Pt3In2 (P63/mmc): theory against experiment

Debye temperature
- calculated, r2SCAN meta-GGA: 264 K
- expt.: 254 K (hexagonal Pt3Tl2 type, ceramic, calorimetric, low-temperature heat capacity)